| compound | symmetry | case | functional | volume per atom [Å3/atom] | measured |
|---|---|---|---|---|---|
| BiS<sub>2</sub> (bismuth disulfide) | C2/m, monoclinic | +1% (001) biaxial strain | PBE+D3 | 24.9 | - |
| cubic Laves phase ZrV<sub>2</sub> | - | - | AM05 | 16.0 | volume = 17.15 Å³/atom (diffraction) |